C7H7NO5S (P-1): calculated and measured properties

Volume. Measurements give 10.45 Å³/atom (130 K, diffraction). Calculations give 9.95 Å³/atom with r2SCAN+rVV10.